Computed values

[PBEsol] MgCo6Ge6 (P6/mmm), -1.5% (0001) biaxial strain: density of states N(E) averaged over approximately E_F ± 0.4 eV = 0.568 states/eV per atom, strain energy E_s = 6.946 meV per atom, mean in-plane normal stress in the tension-positive convention = -5.817 GPa
[PBEsol] CdCl2, nanosheet: mean 2D Young's modulus = 26.81 N/m
[PBE+D4] Cd2SSe (P3m1), at p = 1.5 GPa: calculated energy band gap = 0.78 eV
[BLYP] L10 NiFe (P4/mmm), +3% biaxial strain in the (100) plane: net magnetic moment μ = 1.69 μB per atom; vs lab value: unstrained Fe0.5Ni0.5 (alloy, Fm-3m): saturation moment per atom = 1.69 μB (experimental value quoted from Swartzendruber et al.)
[PBEsol] Li6NBr3 (Fm-3m), at p = 12 GPa: minimum optical phonon frequency ω_min at the Γ point (imaginary modes negative) = -230.0 cm^-1
[MACE-MPA-0 (machine-learned potential)] CdZn3O2Te2 (P-4m2) (remark: without LO-TO splitting): ω_max(Γ) = 361 cm^-1
[HSE06@PBE] SnPb3Se2Te2 (Pm) (remark: doubtful: the step to a band edge, which was taken from another method's bands, may not hold here): calculated energy band gap = 0.58 eV
[SevenNet-l3i5 (machine-learned potential)] InAl2 (P-3m1) (remark: doubtful: it relaxed to a cell whose proportions differ from the given one's by over 8%): minimum optical phonon frequency ω_min at the Γ point (imaginary modes negative) = 39.25 cm^-1